We ran PET-OMat-S (machine-learned potential) on MnCoGe (Pnma) and found that its atomic volume is 12.9 A^3/atom. When Se incorporated on the Cd sublattice (Se_Cd) in stannite-type CdCu2S4Sn (1 out of 4) is calculated with revM06, the calculated max. energy gap near E_F is 2.883 eV and the calculated gap between the highest occupied and lowest unoccupied levels is 2.883 eV. Measurements on undoped CdCu2S4Sn (I-42m) find a band gap of 1.45 eV. We ran r²SCAN on a (1 0 1)-oriented surface of Mg2TiAu3 intermetallic (P4/mmm) (12.1 Å thick layer) and found that its net spin moment is 0.20 Bohr magnetons per atom. We ran PET-OMat-S (machine-learned potential) on Zn incorporated on the Pt sublattice (Zn_Pt) in Sc4RhPt2Pd intermetallic (R-3m) (1 out of 8) and found that its substitution energy E_sub is 1.74 eV. When neutral Ag on the Au site (Ag_Au) (next to 8 Au and 4 Cu) in Au5Ag2Cu intermetallic (C2/m) (32 atoms/cell) is calculated with r²SCAN, the average displacement of first-nearest-neighbor atoms away from the defect site is -0.003 Å and the largest host-atom relaxation distance is 0.018 Å. When C incorporated on the N sublattice (C_N) (next to 6 Mo) in TiMoAlN (titanium molybdenum aluminum nitride) (P-3m1) (1 out of 8) is calculated with PBEsol+DMFT, the largest screened d-shell local moment in the paramagnetic phase is 0.117 Bohr magnetons and the largest instantaneous d-shell magnetic moment is 1.772 Bohr magnetons. We ran r²SCAN on GeMoPt2Si2 (1 1 0) (Pmc21) (9.8 Å thick layer) and found that its electronic density of states near the Fermi level (within about 0.2 eV) is 0.367 states/eV per atom. We ran PBEsol+DMFT on Ga incorporated on the Sn sublattice (Ga_Sn) in L21 Co2MnSn (12.5% Ga substitution) and found that its largest screened d-shell local moment in the paramagnetic phase is 3.551 Bohr magnetons and its largest instantaneous d-shell magnetic moment is 3.700 Bohr magnetons. When Hf3AlP (hafnium aluminum phosphide) (Cmcm) is calculated with HSEsol, the electronic density of states near the Fermi level (within about 0.4 eV) is 0.481 states/eV per atom. When Pd incorporated on the Ag sublattice (Pd_Ag) (12-fold site) in SrAg5Al7 intermetallic (Imm2) (20% Pd substitution) is calculated with r²SCAN, the unit-cell parameter a is 5.500 Å, the b lattice parameter is 9.279 Å, the unit cell dimension c is 9.071 Å, the average distance from the impurity site to the 12 nearest atoms is 2.907 Å and the relative change in volume per atom is -1.631 %. We ran revM11 on Y2VO5 (yttrium vanadium oxide) (C2/c) (remark: doubtful) and found that its calculated max. energy gap near E_F is 9.426 eV. We ran HSE on a neutral Ba interstitial (Ba_i) in BaRhPd2Ga4 intermetallic (R-3m) (32 atoms/cell) and found that its electronic density of states near the Fermi level (within about 0.4 eV) is 0.319 states/eV per atom.